Simulation summary

| compound | space group | system | theory | remark | result | lab value |
|---|---|---|---|---|---|---|
| Ga2S3 | Imm2, orthorhombic | - | r²SCAN | - | bulk modulus 37 GPa | Ga2S3 (Cc): bulk modulus = 49 GPa (powder, high-pressure X-ray diffraction data of Lai et al.) |
| CsCdAs | C2/m | - | TASK | doubtful | directional harmonic mean hole mass ⟨1/mh*⟩⁻¹ 0.530 m_e | - |
| Pt4Pd3Si | I4/mmm | - | HSE | - | lowest zone-centre optic mode frequency (negative when imaginary) 70.66 cm-1 | - |
| Cs2TeCl4Br2 | I4/mmm | - | HSE | - | bulk modulus 8 GPa | - |
| Rb2LuGaBr5Cl | P1 | - | GGA-PBEsol | - | highest phonon frequency at q = 0 for the cell used in the calculation 234.5 cm-1 | - |
| TlSe-type KInS2 | - | - | optB88-vdW | - | formation energy per atom -1.17 eV/atom | - |
| NbVPt8 | Cmmm | - | r²SCAN | - | lowest zone-centre optic mode frequency (negative when imaginary) 55.90 cm-1 | - |
| B4Al3NP6 | R3m | - | HSE | - | theoretical direct gap Eg,dir 1.026 eV | - |
| NbTa2W3 | P-3m1, trigonal | - | GGA-PBEsol | - | elastic modulus C33 357.8 GPa; elastic modulus C44 87.53 GPa; isotropically averaged Drude plasma energy 7.566 eV; ħω_p,ab 7.648 eV; c-axis Drude plasma frequency 7.398 eV; orientation-averaged ρλ product 6.931 10⁻¹⁶ Ω m² | - |
| PdSeO3 | P21/m | -1.6% biaxial strain in the (001) plane | r²SCAN+rVV10 | - | energy relative to the unstrained structure 0.995 meV/atom; average in-plane stress (tensile positive) -0.640 GPa | - |
| K2BeGeCl6 | R3, rhombohedral | - | HSE | - | formation energy per atom -1.57 eV/atom | - |
| BaMgTl2Cl6 | R-3, rhombohedral | - | r²SCAN | without LO-TO splitting | highest phonon wavenumber at q = 0 (without LO–TO splitting) 257 cm-1 | - |
| In2Ti2O7 | C2/m, monoclinic | - | SevenNet-0 (machine-learned potential) | - | bulk modulus 121 GPa | - |
| Cu3Au-type VPt3 | - | +2% uniaxial strain along [111], other dimensions held | GGA-PBEsol | doubtful | magnetization M 0.31 μB/atom | unstrained VPt3 (Pm-3m): saturation moment per atom = 0.025 μB (4.2 K, high-field magnetization to 150 kOe) |
| Ca2ZrSnN4 | P2/m, monoclinic | - | GLLB-SC | - | directional harmonic mean hole mass ⟨1/mh*⟩⁻¹ 0.551 m_e | - |
| TiCu2Sb | P4/mmm, tetragonal | - | HSE | - | theoretical bandgap 0.00 eV | - |